Ge7SSe5Te (space group R3m) | PET-OMat-S (machine-learned potential) | volume: 24.2 Å³ per atom
PtNiAl2 (space group Fm-3m) | optB86b-vdW | volume: 13.3 Å³ per atom
BaSn3Te4 (space group Cmmm) | PET-MAD-S 1.6 (machine-learned potential) | volume: 35.5 Å³ per atom
rutile TiO2 (space group P42/mnm) | BEEF-vdW | volume: 10.8 Å³ per atom [experimental value: volume = 10.39 Å³/atom (diffraction)]
K4Pt2Se3S (space group C2) | r²SCAN+SOC | volume: 26.4 Å³ per atom
GeSiO4 (space group Cmmm) | rVV10 | volume: 9.0 Å³ per atom
Cu2InGaS4 (space group I-42m) | PBEsol+D3(BJ) | volume: 19.1 Å³ per atom
Ti4ZnAlN2 (space group P-6m2) | TM | volume: 13.0 Å³ per atom
TaZn6Al (space group P4/mmm) | DFT (PBEsol) | volume: 14.5 Å³ per atom
PtAlF6 (space group C2/m) | r²SCAN+rVV10 | volume: 12.0 Å³ per atom
Al3InAs4 (space group P-43m) | DFT (PBEsol) | volume: 24.0 Å³ per atom
Y3CuSe6 (space group P-1) | r²SCAN+D3(BJ)-ATM | volume: 24.9 Å³ per atom